Calculated properties

In experiments on unstrained Ag1 La3 S7 Si1 (P63), the volume is 22.67 Å³/atom (293 K, diffraction). We ran r²SCAN on Ag1 La3 S7 Si1 (space group P6₃) (under uniaxial strain of -2.25% in the [0001] direction) and found that its volume is 23 Å³ per atom. We ran SCAN on As2 Cd1 Mg2 (space group P3̄m1) and found that its energy of formation is -0.5 eV per atom. When AlGa2Sb3 (space group I-4m2) is calculated with WC, the calculated band gap is 0.4 eV. We ran r²SCAN on Bi1 O6 Sb1 Sr1 (space group P312) (20 GPa) and found that its volume is 13 Å³ per atom. We ran r²SCAN on Al7 N8 Y1 (space group P4/mmm) and found that its calculated band gap is 0.8 eV. When Ga3 N4 Y1 (space group Cmmm) is calculated with LDA (remark: doubtful), the density of states within about 0.2 eV of the Fermi level is 0.072 states/eV per atom. Experiment gives unstrained WO3 (P21/c) a smallest direct gap of 3.5 eV (direct optical gap, photoelectrochemical). We ran HSE06@PBE on tetragonal WO₃ (space group P4/nmm) (under uniaxial strain of +1.5% in the [001] direction) and found that its calculated smallest direct gap is 2.214 eV. When unstrained In2 O3 (R-3c) is measured, the volume is 12.61 Å³/atom (diffraction). We ran MACE-MPA-0 (machine-learned potential) on In2 O3 (space group P3₁21) (-0.5% biaxial strain parallel to (112̄0)) and found that its volume is 13 Å³ per atom.